Simulation summary

- zinc-blende MgTe: PET-OMAD-S+D3(BJ) (machine-learned potential) volume 32.0 Å³ per atom [experimental value: MgTe (P63mc): volume = 32.42 Å³/atom (diffraction)]